Simulation summary

We ran DFT-r2SCAN on Ga2BPAs2 (space group Imm2) and found that its crystal density is 4.935 g/cm^3, its mean nearest-neighbor separation is 2.184 Å, its cell parameter a is 3.696 Å, its length of lattice vector b is 11.24 Å, its lattice parameter c is 5.362 Å and its average nearest-neighbor distance at the 4-coordinate B site is 2.110 Å. When TlPbI2Br (space group Pmmm) (at 0.5 GPa) is calculated with DFT-PBEsol, the directionally averaged hole effective mass (harmonic mean) is 0.289 mₑ. When RhCo3Ni2Al6 (space group I4/mmm) is calculated with MACE-MPA-0 (machine-learned potential) (remark: without LO-TO splitting), the ω_max(Γ) is 341 cm^-1. When tetragonal GaInLi₂Se₄ (space group I-42m) is calculated with SOGGA (remark: without LO-TO splitting), the ω_max(Γ) is 414 cm^-1. We ran optB88-vdW on trigonal PtS₂Se₂Ti (space group P-3m1) and found that its calculated bandgap energy is 0.00 eV. When monoclinic HgSe₂Zn (space group Cm) (Cm order with 54% unlike pairs) is calculated with PET-OMAD-S (machine-learned potential), the arithmetic mean of the Voigt and Reuss shear moduli is 19.28 GPa, the VRH Young's modulus is 51.79 GPa, the max. Γ phonon freq. (computed cell) is 216.1 cm^-1, the energy relative to the Cm ordering with 58% unlike pairs is 9.172 meV per atom, the Poisson's ratio (Voigt–Reuss–Hill average) is 0.343 and the speed of sound (longitudinal, polycrystalline) is 3.414 km s⁻¹. We ran r2SCAN+D3(BJ) on monoclinic C₁₀H₁₂N₂ (space group P2₁/c) (at 1 GPa) and found that its average volume per atom is 7.9 Å³/atom. In experiments on C10H12N2 (P21/c) at ambient pressure, the volume is 9.28 Å³/atom (298 K, diffraction). We ran DFT-r2SCAN on cubic W (space group Pm-3n) (-1.5% uniaxial strain along [110], other dimensions held) and found that its mean nearest-neighbor separation is 2.585 Å, its d_min(W–first shell) is 2.511 Å and its longest W–X distance (X = first-shell neighbor) is 3.100 Å. We ran DFT-r2SCAN on tetragonal AgAlNi₂Te₄ (space group I-42m) and found that its elastic modulus C33 is 68.01 GPa, its elastic modulus C44 is 15.62 GPa, its Poisson's ratio (Voigt–Reuss–Hill average) is 0.405, its speed of sound (longitudinal, polycrystalline) is 3.589 km s⁻¹, its transverse sound velocity vt of the polycrystalline aggregate is 1.435 km s⁻¹ and its θD from elastic constants is 162.4 K. We ran DFT-PBEsol on YbZnSbF (space group P4/nmm) (on the lattice of EuZnSbF) and found that its mean nearest-neighbor separation is 2.543 Å and its average nearest-neighbor distance at the 4-coordinate Yb site is 2.350 Å. When InGaMgS4 (space group R3m) is calculated with SCAN+rVV10, the calculated minimum direct energy gap is 1.376 eV. When cubic CdO₆SrTaY (space group F-43m) is calculated with DFT-HSE06, the calculated bandgap energy is 3.62 eV. When monoclinic In₂OS₅Si₂ (space group Cm) is calculated with r2SCAN+D3(BJ)-ATM, the average volume per atom is 20.2 Å³/atom. We ran DFT-r2SCAN on trigonal Ca₂O₃Zn (space group P-3m1) and found that its average volume per atom is 12.4 Å³/atom. When Cd2SnSeTe2 (space group Immm) (on the lattice of Pb2SnSeTe2) is calculated with DFT-HSE06, the calculated bandgap energy is 0.00 eV. We ran DSH on monoclinic C₄H₁₀N₄Se₂ (space group P2₁/c) and found that its calculated minimum direct energy gap is 4.952 eV. When orthorhombic FePbSn (space group Ima2) is calculated with DFT-PBEsol, the total magnetic moment per atom is 0.61 μ_B/atom. We ran vdW-DF3-opt1 on orthorhombic BiLa₂SbY (space group Pmc2₁) (remark: doubtful: it includes the strain energy of another functional's geometry) and found that its ΔHf is -0.98 eV/atom. We ran DFT-PBEsol on rhombohedral BiO₃V (space group R3c) (on the lattice of BiNiO3) and found that its total magnetic moment per atom is 0.40 μ_B/atom. We ran DFT-HSE06 on ZnPbO3 (space group R-3) and found that its calculated bandgap energy is 1.56 eV. We ran rSCAN on hexagonal Pb₃Ti₅ (space group P6₃/mcm) (+2.4% uniaxial strain along [0001]) and found that its density of states N(E) averaged over approximately EF ± 0.4 eV is 0.995 states/eV per atom. We ran DFT-HSE06 on rhombohedral B₂GaLaO₆ (space group R-3) (on the lattice of YGaB2O6) and found that its calculated minimum direct energy gap is 7.352 eV. We ran DFT-PBEsol on tetragonal BaO₆Ta₄ (space group P4/mmm) and found that its lowest zone-center optical phonon frequency (negative if imaginary) is 89.08 cm^-1. We ran DFT-HSE06 on tetragonal CW (space group P4/nmm) and found that its density of states N(E) averaged over approximately EF ± 0.2 eV is 0.378 states/eV per atom and its mean magnitude of the group velocity on the Fermi surface is 9.052 10⁵ m/s. We ran MACE-MPA-0 (machine-learned potential) on tetragonal B₂Ce₂IrRh₅ (space group I4/mmm) and found that its B0 is 197 GPa. We ran DFT-HSE06 on tetragonal Na₂Se₄SiZn (space group I-42m) (on the lattice of Na2CdSiSe4) and found that its calculated bandgap energy is 1.87 eV. When Mg2CdZnTe4 (space group Cm) is calculated with vdW-DF-cx, the directionally averaged hole effective mass (harmonic mean) is 0.279 mₑ. We ran optPBE-vdW on NbAl8 (space group I4/mmm) and found that its lowest zone-center optical phonon frequency (negative if imaginary) is 87.04 cm^-1. When tetragonal GeInZr₂ (space group P4/mmm) is calculated with PET-OMat-S (machine-learned potential), the lowest zone-center optical phonon frequency (negative if imaginary) is 78.27 cm^-1. We ran DFT-PBEsol on tetragonal Br₂Ca₃ClP (space group P4/mmm) (remark: without LO-TO splitting) and found that its ω_max(Γ) is 254 cm^-1. We ran DFT-PBEsol on rhombohedral CoNiPt₂Sc₄ (space group R-3m) and found that its average volume per atom is 16.2 Å³/atom. We ran DFT-HSE06 on CaLaSe2 (space group P4/mmm) (+1.5% biaxial strain in the (001) plane, other dimensions held) and found that its density of states N(E) averaged over approximately EF ± 0.2 eV is 0.265 states/eV per atom, its mean magnitude of the group velocity on the Fermi surface is 8.610 10⁵ m/s, its strain energy is 6.302 meV per atom and its direction-averaged in-plane stress σip (positive for tension) is 2.358 GPa.